DFT results

At the PBE0 level, trigonal Ca2 Ga2 O2 Se3 [P-3m1] shows a mean atomic volume of 22 Å^3/atom.
At the r2SCAN level, TiMnSb [P4/nmm] shows a largest local moment of 3.53 μ_B, a saturation magnetic polarisation Js of 0.00 T, a magnitude of the spin polarization at the Fermi level of 0.00 % and an E(lowest non-FM order) − E(FM) of -22 meV per magnetic atom.
According to HSE06, orthorhombic Ag1 Ge1 Na1 O3 [P2_12_12_1] has a calculated band-gap energy of 2.8 eV.
According to r2SCAN, an interstitial O atom in triclinic Ge3 Si13 [P1] has a change in cell volume induced by one extra oxygen atom of 12.7 Å3 and a difference in total cell magnetic moment (with minus without one interstitial O atom) of 0.00 μ_B.
According to r2SCAN, TaRuP [Pnma] has a formation energy of -0.8 eV/atom.
At the r2SCAN level, hexagonal Ni12 Pr2 Si7 [P-6] (remark: 4f levels left out) shows a calculated band-gap energy of 0.0 eV.
In the lab, OsSe2 (Pa-3) shows a cohesive energy of 4.42 eV per atom (heats of formation). At the r2SCAN level, orthorhombic osmium diselenide [Pnnm] shows a crystal density of 10.39 g/cm3, a decomposition energy (negative if stable) of 6 meV atom⁻¹ and an atomization energy per atom of 4.65 eV/atom.
At the r2SCAN level, NaAl(AsO4)F [C2/c] shows a shear modulus of elasticity of 65 GPa and a Young modulus of 161 GPa.
At the PBEsol level, tetragonal Ba1 Cu2 O2 [I4_1/amd] shows an incompressibility of 77 GPa.
At the HSE06 level, wolframite indium tantalate shows a formation energy of -2.4 eV/atom.
According to r2SCAN+rVV10, the rhombohedral Ge2 Mn1 S4 (0001) surface [R-3m] has a work function φ of 5.4 eV.
In the lab, CaSc2O4 (Pnma) shows a volume of 11.80 Å³/atom (diffraction). According to RPBE, orthorhombic calcium scandate [Pnma] (compare: mixture) has a volume V from the Hammer–Hansen–Nørskov functional (RPBE) of 12.36 Å^3/atom and a ΔEf (RPBE) of -3.186 eV/atom.
According to r2SCAN+D4, tetragonal Ta3 Te2 [I4/mmm] has a mean atomic volume of 23 Å^3/atom.
According to r2SCAN+rVV10, orthorhombic Cl2 Ge1 S1 [Pnna] has a mean atomic volume of 27 Å^3/atom.
At the r2SCAN level, the rhombohedral N1 Zr3 (11-23) surface [R-3c] (remark: on (11−23), next to Zr) shows a dissociative chemisorption energy of H2O with fragments on neighbouring sites at the r²SCAN level of -3.42 eV.
According to r2SCAN, the triclinic Al7 N16 Nb1 Ti8 (01-3) surface [P-1] has a work function φ of 2.6 eV.